First-principles data

At the SOGGA level, rhombohedral La$_{4}$Pb$_{3}$ [#148] (remark: doubtful: it includes the strain energy of another functional's geometry) shows a ΔH$_{f}$ of -0.59 eV atom⁻¹. Experiment gives La4Pb3 (I-43d) a formation enthalpy of -489.1 kJ/mol (300 K, direct isoperibol calorimetry).